Calculated properties

## monoclinic NiPdAl2 (space group P21/m)
SevenNet-0 (machine-learned potential) results
G_VRH: 39.97 GPa
VRH Young's modulus: 110.3 GPa

## ScIn3B3 (space group R3m)
PET-OMat-S (machine-learned potential) results
G_VRH: 39.60 GPa
VRH Young's modulus: 96.66 GPa
C11: 123.4 GPa
C12: 18.53 GPa
C13: 25.20 GPa
C33: 134.9 GPa

## trigonal NbW2MoS8 (space group P3m1), -1% biaxial strain parallel to (0001)
PBE+D3(BJ) results
(0001) out-of-plane strain: 0.294 %

## Na2ReMoO6 (space group R-3)
DFT-PBEsol results
V/N: 11.5 Å^3/atom

## WTiO4 (space group Pnc2)
SevenNet-0 (machine-learned potential) results
V/N: 11.5 Å^3/atom

## monoclinic TiSi3O8 (space group C2/m)
vdW-DF-C09 results
V/N: 8.6 Å^3/atom

## orthorhombic AlB3N3P (space group Pmm2)
GFN1-xTB (tight binding) results
V/N: 11.7 Å^3/atom

## rhombohedral antimony (space group R-3m), ε_[0001] = -0.75%, uniaxial
DFT-PBE results
average transverse strain: 0.135 %

## In2GaAl2Sb5 (space group Cm), -4.5% biaxial strain in the (001) plane
DFT-PBEsol results
V/N: 29.3 Å^3/atom

## monoclinic PtAg2NiSi4 (space group Pm), using the PtPd2NiSi4 cell parameters
DFT-PBE results
mean nearest-neighbour distance: 2.387 Å
average of the 10 shortest interatomic distances from the Ag site: 2.694 Å

## trigonal Al6N5P (space group P3m1)
DFT-PBEsol results
V/N: 11.7 Å^3/atom

## GeSi2O6 (space group C2)
DFT-PBEsol results
minimum distance from Ge to its nearest neighbors: 1.739 Å
distance from Ge to its farthest first-shell neighbor: 1.742 Å

## monoclinic Sc2TiSiO7 (space group Cm), -1.2% biaxial strain parallel to (001)
DFT-PBEsol results
theoretical energy band gap: 3.96 eV

## face-centered cubic ruthenium
DFT-PBEsol results
V/N: 13.4 Å^3/atom
lab value: Ru (P63/mmc): volume 13.57 Å³/atom (diffraction)

## rhombohedral Co3Cu3Sn2 (space group R-3m)
DFT-PBE results
net magnetic moment μ: 0.46 Bohr magnetons per atom

## Pt3Ni3GeSi2 (space group P-6)
DFT-PBE results
V/N: 13.3 Å^3/atom